DFT results

1. FeMoCoPt [P4/nmm], 1 + 1 superlattice: PBEsol+SOC net spin moment 0.90 μ_B/atom
2. monoclinic Nb2 S3 [P2_1/m]: DFT-HSE06 enthalpy of formation -1.23 eV/atom
3. monoclinic Co2 Ge1 Si1 [C2/m], m/n superlattice, m = 2, n = 2: DFT-r2SCAN calculated density 7.483 g cm⁻³, avg. NN distance r_NN 2.342 Å, lattice parameter a 11.02 Å, lattice parameter b 3.743 Å, lattice parameter c 4.809 Å, β angle of the conventional unit cell 102.0 degrees
4. orthorhombic Ba2 Ga6 Ge1 Si1 [Aem2], m/n superlattice, m = 2, n = 2: BEEF-vdW (remark: doubtful: it includes the strain energy of another functional's geometry) enthalpy of formation -0.38 eV/atom
5. PbS2 [Pnnm]: rSCAN median photon energy of the optical transitions 3.969 eV
6. tetragonal B1 C1 La1 Rh1 [P4/nmm]: DFT-HSE06 (remark: doubtful: it includes the strain energy of another functional's geometry) enthalpy of formation -0.51 eV/atom
7. tetragonal Al1 In1 Pt1 [P4/mmm], m/n superlattice, m = 2, n = 2: DFT-r2SCAN DOS within ~0.4 eV of E_F 0.363 states/eV per atom
8. trigonal Co2 Ni1 Ru3 [P3m1]: MACE-MPA-0 (machine-learned potential) stiffness matrix element C44 96.36 GPa, ν_H 0.278, isotropic aggregate V_P 6.159 km s⁻¹, polycrystalline transverse sound velocity 3.415 km s⁻¹, Debye temperature from elastic constants 486.0 K
9. Pt4NiCu3 [P4/mmm]: SevenNet-0 (machine-learned potential) incompressibility 207 GPa
10. HfZrTiAlN [Pmma], 2 + 2 superlattice: PET-OMat-S (machine-learned potential) incompressibility 134 GPa
11. orthorhombic Hf2 Se1 Zr1 [Cmcm]: DFT (LDA) theoretical band-gap energy 0.00 eV
12. tetragonal Cu4 Rh1 [I4/m]: MACE-MPA-0 (machine-learned potential) incompressibility 152 GPa
13. tetragonal Ta2 V1 [P4/mmm]: DFT-r2SCAN DOS within ~0.4 eV of E_F 1.443 states/eV per atom
14. Ge2SeTe, sheet, two layers, turned 180°, Se over a deeper Ge: DFT (LDA) bilayer binding energy 0.383 J/m^2
15. WMnO4 [Cmcm]: mTASK (remark: not the ground state) max. atomic spin moment m_s 4.670 Bohr magnetons; vs observed: WMnO4 (wolframite, monoclinic P2/c): ordered moment = 4.5 μB (for Mn, 9 K, neutron diffraction)
16. MgCo2Zn3SnSi [P3m1], 1 + 1 superlattice: DFT-r2SCAN enthalpy of formation -0.03 eV/atom
17. Hf2RuRh [P4/mmm], 2 + 2 superlattice: DFT-PBEsol DOS within ~0.4 eV of E_F 0.683 states/eV per atom
18. chalcopyrite ZnSiAs2: DD-r2SCANH theoretical band-gap energy 1.79 eV; vs observed: band gap = 1.7 eV (chalcopyrite, 300 K, direct)
19. cubic Ga1 Hf1 Ni1 Pd1 [F-43m]: DFT-PBEsol theoretical band-gap energy 0.00 eV
20. monoclinic S2 Se2 Sn1 Ti1 [Cm], m/n superlattice, m = 1, n = 1: rev-vdW-DF2 average volume per atom 23.0 Å^3/atom
21. Ca2MgGa7 [P-4m2]: DFT-PBEsol enthalpy of formation -0.38 eV/atom
22. tetragonal Ag2 Al3 Cu1 Mo2 [P4mm]: DFT-PBEsol average volume per atom 14.9 Å^3/atom
23. orthorhombic Cu2 Hf1 P2 Si1 Sn1 Zr1 [Pmm2], m/n superlattice, m = 1, n = 1: DFT-r2SCAN mean nearest-neighbour (NN) distance of zirconium for a coordination number of 12 2.938 Å
24. WBC [P2/m], 1 + 1 superlattice: DFT-PBEsol incompressibility 363 GPa
25. hexagonal Mo1 N4 W1 [P-6m2], m/n superlattice, m = 1, n = 1: optB86b-vdW average volume per atom 9.5 Å^3/atom
26. LaOH [F-43m]: DFT-PBEsol enthalpy of formation -2.27 eV/atom
27. Al2Ga2Se3STe2 [Pm], 2 + 2 superlattice: DFT-HSE06 theoretical band-gap energy 2.85 eV
28. orthorhombic Fe1 Mn1 Si1 V1 [Pmm2], m/n superlattice, m = 2, n = 2: DFT-PBEsol (remark: doubtful) net spin moment 0.42 μ_B/atom
29. monoclinic Cd1 Hg1 Mg4 S2 Se1 Te3 [Cm], m/n superlattice, m = 2, n = 2: DFT-r2SCAN hole effective mass (harmonic mean over directions) 0.334 mₑ
30. tetragonal Al1 Mo2 Nb1 [P4/mmm]: DFT (LDA) DOS within ~0.4 eV of E_F 0.943 states/eV per atom
31. tetragonal Ca1 Mn1 O2 [P4/mmm], m/n superlattice, m = 1, n = 1: PBE0 (remark: not the ground state) max. atomic spin moment m_s 4.594 Bohr magnetons
32. tetragonal Al1 Ga1 Os8 [P4/n], m/n superlattice, m = 2, n = 2: DFT-PBEsol average volume per atom 13.9 Å^3/atom